According to HSE06, monoclinic SrMg$_2$Ga$_2$N$_4$ in No. 12 has a computed band gap of 2.83 eV.
According to r2SCAN+rVV10, Ag2GaBSe4 in I-4 has a computed band gap of 1.38 eV.
According to PBE0, Ca5(BO3)3Br in C2221 has a computed band gap of 6.58 eV.
At the HSE06 level, tetragonal Li$_2$ZnSiTe$_4$ in No. 121 shows a computed band gap of 1.82 eV.
At the HSE06 level, tetragonal ordered CdTe$_{0.875}$S$_{0.125}$ in No. 111 shows a computed band gap of 1.53 eV.
At the HSE06 level, Sc2VO5 in P1 shows a computed band gap of 2.27 eV.
According to G0W0 with spin-orbit coupling, tetragonal ordered Hg$_{0.4}$Cd$_{0.4}$Zn$_{0.2}$Te in No. 119 has a computed band gap of 0.65 eV.
At the evGW0 level, LiTa3O8 in C2/c shows a computed band gap of 5.60 eV.
According to r2SCAN+U, monoclinic BaMgCrF$_7$ in No. 14 has a computed band gap of 4.11 eV.
According to evGW0, B20 RuGe in No. 198 has a computed band gap of 0.32 eV. Experimentally, it has a band gap of 0.15 eV (B20 cubic, ceramic, electrical resistivity).
According to DD-RSH-CAM with spin-orbit coupling, Rb4HgS3 in Cc has a computed band gap of 3.99 eV.
According to HSEsol, defect chalcopyrite CdIn$_2$Te$_4$ has a computed band gap of 1.65 eV. As measured, it has a band gap of 1.15 eV (indirect).
At the HSE06 level, CaFeOSe in Cmc21 shows a computed band gap of 3.03 eV. In the lab, it shows a band gap of 2.11 eV (polar orthorhombic layered polymorph (Cmc21), powder, diffuse reflectance UV-visible spectroscopy).
According to G0W0 with spin-orbit coupling, YInO3 in P63cm has a computed band gap of 4.00 eV. In the lab, YInO3 (P63cm) shows a band gap of 3.8 eV (powder, diffuse reflectance edge).
At the r2SCAN level, Cu3VTe3Se in R3m shows a computed band gap of 0.65 eV.
At the r2SCAN level, Fe9Ga in P4/mmm shows a computed band gap of 0.00 eV.
At the HSE06 level, rhombohedral ordered ZnSe$_{0.8}$S$_{0.2}$ in No. 160 shows a computed band gap of 2.37 eV. In experiments on ZnSe0.8S0.2 (P63mc), the band gap is 2.84 eV (nanostructure, UV-vis absorption edge).
According to HSE06, trigonal Zn$_3$MnS$_4$ in No. 156 has a computed band gap of 3.31 eV.
According to r2SCAN+rVV10, hexagonal NiNb$_4$S$_8$ in No. 194 has a computed band gap of 0.00 eV.
According to r2SCAN+rVV10, rhombohedral CuGeAsTe in No. 160 has a computed band gap of 0.00 eV.
At the r2SCAN level, L12 TaCo3 in Pm-3m shows a computed band gap of 0.00 eV.
According to HSE06, Cs1 O8 P2 Ta1 in #147 has a computed band gap of 5.39 eV.
At the G0W0 with spin-orbit coupling level, tetragonal LiAlTe$_2$ in No. 122 shows a computed band gap of 3.53 eV.
At the HSE06 level, scheelite-type AgTcO$_4$ shows a computed band gap of 2.75 eV.
According to HSE06, Ga2GeSe in I-42d has a computed band gap of 1.28 eV.
At the HSE06 level, rhombohedral Ba$_9$Sc$_2$Si$_6$O$_{24}$ in No. 148 shows a computed band gap of 6.20 eV.
According to GW (G0W0@HSE06), monoclinic CdBe$_2$Se$_3$ in No. 9 has a computed band gap of 3.97 eV.
According to r2SCAN+rVV10, chalcopyrite CuGaSe$_2$ in No. 122 has a computed band gap of 0.60 eV. In experiments on it, the band gap is 1.63 eV.
According to HSE06, monoclinic Y$_2$MnFeO$_6$ in No. 14 has a computed band gap of 1.70 eV.
At the HSE06+D3 level, IrSbTe in P213 shows a computed band gap of 1.13 eV.
According to HSE06, monoclinic Na$_2$BaSi$_2$O$_6$ in No. 4 has a computed band gap of 6.07 eV.
At the GW (G0W0@r2SCAN) level, hexagonal ScGaO$_3$ in No. 194 shows a computed band gap of 5.27 eV.